Computed values

At the G₀W₀@HSE06 level, Sr₂Bi₂Se₅ (space group P3̄m1, #164) shows a min. E_g^dir (G0W0, HSE06 start) of 1.51 eV and a minimum direct gap minus fundamental gap (G0W0 on HSE06) of 0.00 eV. At the G₀W₀@HSE06 level, chalcopyrite CaGeN₂ shows a min. E_g^dir (G0W0, HSE06 start) of 4.59 eV and a minimum direct gap minus fundamental gap (G0W0 on HSE06) of 0.00 eV. At the G₀W₀@HSE06 level, zinc-blende AlN shows a min. E_g^dir (G0W0, HSE06 start) of 6.59 eV and a minimum direct gap minus fundamental gap (G0W0 on HSE06) of 0.93 eV. Experiment gives AlN (F-43m) a smallest direct gap of 5.93 eV (film, spectroscopic ellipsometry). At the G₀W₀@HSE06 level, PtSi₃P₂ (space group P1, #1) shows a min. E_g^dir (G0W0, HSE06 start) of 1.83 eV and a minimum direct gap minus fundamental gap (G0W0 on HSE06) of 0.64 eV.